{"formula": "tetragonal RuPd", "sg": "P4/mmm", "xc": "PBE", "volume [Å³/atom]": 14.5}
{"formula": "rock-salt LaTe", "sg": "Fm-3m", "xc": "PBEsol", "volume [Å³/atom]": 32.6, "measured": "volume 33.22 Å³/atom (diffraction)"}
{"formula": "trigonal TiNbSi", "sg": "P3m1", "xc": "PET-MAD-S 1.6 (machine-learned potential)", "volume [Å³/atom]": 17.3}
{"formula": "fluorite-type ScH2", "sg": "Fm-3m", "xc": "MS2", "volume [Å³/atom]": 9.0, "measured": "volume 9.12 Å³/atom (diffraction)"}
{"formula": "cubic AlSb", "case": "pressure: 1 GPa", "xc": "PBEsol", "volume [Å³/atom]": 28.6, "measured": "AlSb (F-43m) at ambient pressure: volume 28.86 Å³/atom (diffraction)"}
{"formula": "H-phase Ti2CS", "xc": "r2SCAN", "volume [Å³/atom]": 12.5, "measured": "volume 12.49 Å³/atom (diffraction)"}
{"formula": "tetragonal NbRuN", "sg": "P4/nmm", "xc": "r2SCAN", "volume [Å³/atom]": 12.0}
{"formula": "face-centered cubic Al", "case": "(111) plane strained biaxially by +1.6%", "xc": "PBEsol", "volume [Å³/atom]": 16.5, "measured": "unstrained Al (Fm-3m): volume 16.60 Å³/atom (diffraction)"}
{"formula": "rhombohedral NaTlS2", "sg": "R-3m", "xc": "r2SCAN", "volume [Å³/atom]": 22.2}
{"formula": "body-centered cubic Mo", "case": "pressure: 2.5 GPa", "xc": "r2SCAN", "volume [Å³/atom]": 15.5, "measured": "Mo (Im-3m) at ambient pressure: volume 15.58 Å³/atom (diffraction)"}
{"formula": "trigonal B2AlP2Sb", "sg": "P3m1", "xc": "PET-OMAD-S (machine-learned potential)", "volume [Å³/atom]": 16.5}
{"formula": "B2 CsBr", "xc": "LDA", "volume [Å³/atom]": 35.3}